Simulation summary

Compound & Space group & Case & Functional & Result & experimental value \\
\hline
Co$_{3}$Pd$_{3}$In$_{2}$Bi$_{2}$ & Pmm2 & - & PET-OMat-S (machine-learned potential) & shear modulus (Hill average) 25.50 GPa; Young's modulus (Hill average) 70.33 GPa & - \\
cubic strontium titanate & - & uniaxial [001] strain of -2% & rigid-ion Morse (force field) & energy relative to the unstrained cell 2.776 meV/atom; uniaxial stress, positive in tension -3.763 GPa & - \\
WMo7 & P2/m & +0.8% biaxial strain in the (100) plane & MACE-MPA-0 (machine-learned potential) & energy relative to the unstrained cell 2.468 meV/atom; mean in-plane stress, positive in tension 3.102 GPa & - \\
wurtzite gallium phosphide & P6$_{3}$mc & uniaxial [11-20] strain of -1% & GW (G₀W₀@PBE) & theoretical smallest direct gap 2.176 eV & GaP (P63mc): band gap = 2.19 eV (nanostructure, film, 10 K, photoluminescence excitation) \\